Q: What does DFT-LDA give for neutral N in an interstitial position (Nᵢ) in φ-AgIn₂ (24 atoms/cell)?
A: The near-Fermi-level density of states (DOS, window half-width ≈ 0.4 eV) is 0.397 states/eV per atom.

Task: estimate the DFT (PBEsol) result for the (100) surface of ZrSiS (P4/nmm) (5.3 Å film).
Answer: workfunction 4.42 eV

Task: estimate the optB88-vdW result for a neutral vacancy on the Pt sublattice (V_Pt) in MnPtSb (F-43m, No. 216) (24 atoms/cell).
Answer: near-Fermi-level density of states (DOS, window half-width ≈ 0.4 eV) 0.352 states/eV per atom, spin polarisation of the electronic states near the Fermi level 49.14 %, total magnetic moment per cell 32.13 Bohr magnetons and maximum atom-resolved spin moment 3.847 Bohr magnetons

Task: estimate the rVV10 result for an atomically thin sheet of Hf₂ZrS₂Se₄ (Cm, No. 8) (2L).
Answer: orientationally averaged effective hole mass (harmonic average) 0.211 m0

Q: What does MACE-MPA-0 (machine-learned potential) give for Y₂HfGeO₇(010) (Cm, No. 8) (film 13.9 angstroms in thickness)?
A: The surface energy is 1.20 J/m².

Task: estimate the MACE-MPA-0 (machine-learned potential) result for a neutral vacancy (V_Se) in t-selenium (relative to the pure elements, supercell of 27 atoms).
Answer: formation energy 0.65 eV

Q: What does DFT (PBEsol) give for ordered Ge₀.₂₅Si₀.₇₅(010) (Imm2, No. 44) (slab thickness 12.8 Å, H-passivated)?
A: The ionization potential is 4.40 eV.

Q: What does DFT (PBEsol) give for SrCo₂P₂(101) (I4/mmm, No. 139) (film 10.6 angstroms in thickness)?
A: The near-Fermi-level density of states (DOS, window half-width ≈ 0.2 eV) is 0.639 states/eV per atom and the maximum atom-resolved spin moment is 0.000 Bohr magnetons.

Task: estimate the HSEsol result for the (110) face of tantalum tetratelluride (TaTe₄) (P4/mcc, No. 124) (film 9.2 angstroms in thickness).
Answer: theoretical energy gap 0.00 eV
In the lab, bulk TaTe4 (P4/mcc) shows a band gap of 0 eV (metallic, no gap).

Q: What does r²SCAN+D3(BJ) give for Si substituting for Al (site 2 of 3) in Ga5Al3Se8 (P3m1) (1 in 12)?
A: The ΔE_sub is 2.42 eV.

Task: estimate the DFT (PBE) result for Pb₈C₆SnGe (F-43m, No. 216).
Answer: theoretical density 8.533 g/cm³, mean NN distance 2.443 Å, lattice parameter a 11.44 Å, mean interatomic distance between germanium and its 4 nearest neighbouring atoms 2.652 Å and mean interatomic distance between tin and its 4 nearest neighbouring atoms 2.739 Å

Task: estimate the DFT (PBEsol) result for a neutral Nb vacancy (site 1 of 4) in TiNb2AlC2 (P3m1) (48-atom cell).
Answer: average outward movement of the atoms coordinating the defect site -0.025 Å and max. displacement of host atoms 0.090 Å